According to r2SCAN meta-GGA, cupric oxide (space group P42/mmc) (under biaxial strain of +1.5% in the (110) plane) has a calculated band gap Eg of 0.00 eV.
According to r2SCAN meta-GGA, LaPd (space group P63/mmc) has a V/N of 26.9 Å³/atom.
According to WC, MoPF6 (space group R-3) has a net magnetization of 0.38 μB per atom.
According to AM05+SOC, γ′-tetracobalt nitride (ε_[001] = -1%, uniaxial) has a density of states within about 0.2 eV of the Fermi energy of 1.354 states/eV per atom, a maximum atom-resolved spin moment of 1.890 μ_B and a max. abs. orbital moment on a single atom of 0.146 μ_B. Experiment gives Co4N (Pm-3m) an ordered moment of 1.48 μB (film, for Co, 300 K, XMCD).
According to DFT (PBEsol), Nd2MnIr2 (space group C2/m) (on the lattice of La2MnIr2) has an average distance from each atom to its closest neighbor of 2.737 Å and an average Nd-site bond length (15 nearest neighbors) of 3.329 Å.
According to PET-OMAD-S (machine-learned potential), Cd2Ag2ScLaAs4 (space group P3m1) has a polycrystalline shear modulus in the Voigt-Reuss-Hill approximation of 22.81 GPa, an E_Hill of 62.01 GPa, an elastic stiffness constant C11 of 117.2 GPa, an elastic stiffness constant C12 of 56.08 GPa, an elastic stiffness constant C13 of 52.84 GPa and an elastic stiffness constant C33 of 105.6 GPa.
At the r²SCAN-L level, Co2Zn2AlSn (space group Amm2) shows a density of states within about 0.2 eV of the Fermi energy of 0.512 states/eV per atom.
According to DFT (PBEsol), Pd2HfO6 (space group P-31m) has a V/N of 11.1 Å³/atom.
At the r²SCAN+rVV10 level, VMnCl4I2 (space group C2/m) shows a theoretical density of 3.693 g/cc, an average distance from each atom to its closest neighbor of 2.468 Å, a lattice parameter a of 6.704 Å, a cell length b of 10.87 Å, a cell parameter along the c axis of 6.193 Å and a ∠(a, c) of the conventional cell of 92.39 deg.
According to r2SCAN meta-GGA, Co4Pt3Ge4 (space group P3m1) has a V/N of 14.1 Å³/atom.
According to HSE06 hybrid DFT, NiC2N2SeS (space group Cm) (spins 120° spiral) has a maximum atom-resolved spin moment of 1.536 μ_B.
According to MACE-MPA-0 (machine-learned potential), Li3Ni7 (space group C2/m) (remark: without LO-TO splitting) has a top zone-centre optical mode of 476 1/cm.
At the r²SCAN+D3(BJ) level, SnCu2GeO6 (space group Pmm2) shows a calculated band gap Eg of 0.00 eV.
At the B1WC level, ZnHg3Cd2S6 (space group P3m1) shows a calculated band gap Eg of 1.15 eV.
At the HSE06+D3 level, C6H16O4P2 (space group P-1) shows a lattice parameter a of 4.937 Å, a cell length b of 6.239 Å, a cell parameter along the c axis of 8.820 Å, a theoretical density of 1.449 g/cc, an average distance from each atom to its closest neighbor of 1.117 Å and a distance from carbon to the closest atom in its first coordination shell of 1.092 Å. Experimentally, it has a = 5.109, b = 6.242, c = 8.88 Å (single crystal, 294.2 K, single-crystal X-ray diffraction, on the paper's own axes).
At the r2SCAN meta-GGA level, ZnRh2Hf2 (space group P4/mbm) shows a density of states within about 0.2 eV of the Fermi energy of 0.754 states/eV per atom.
At the DFT (PBEsol) level, IrFe3Hf4 (space group P4/mmm) shows a net magnetization of 0.10 μB per atom.
According to DFT (PBEsol), MgB2Te4 (space group I4/m) has a V/N of 25.2 Å³/atom.
According to r2SCAN meta-GGA, NiTa2O6 (space group P42/mnm) has a theoretical density of 8.421 g/cc, an average distance from each atom to its closest neighbor of 1.990 Å, a lattice parameter a of 4.731 Å, a cell parameter along the c axis of 9.103 Å and an average Ni-site bond length (6 nearest neighbors) of 2.076 Å. Measurements on NiTa2O6 (P42/mnm) find a = 4.71, c = 9.12 Å (tetragonal, FeTa2O6 type).
At the PET-MAD-S 1.6 (machine-learned potential) level, Ga5Al3As8 (space group R3m) (+1% uniaxial strain along [11-20]) shows a V/N of 23.0 Å³/atom.
At the PET-OMAD-S (machine-learned potential) level, CdZn2Mg2Se4Te (space group Cm) (R3m atomic arrangement with 20% mixed pairs) shows a configurational energy relative to the ordered Cm structure containing 47% unlike pairs of 3.970 meV per atom.
At the DFT (PBEsol) level, Pb3Hg3SeTe5 (space group Cm) shows a mh* (harmonic average over directions) of 0.452 m0.
According to MACE-MPA-0 (machine-learned potential), Sn6Se5S (space group P-62m) (remark: without LO-TO splitting) has a top zone-centre optical mode of 149 1/cm.
At the MACE-MPA-0 (machine-learned potential) level, Zn2Cd5Te7 (space group R3m) shows a lowest q = 0 optical phonon frequency ν_opt (minus sign if imaginary) of 16.01 1/cm.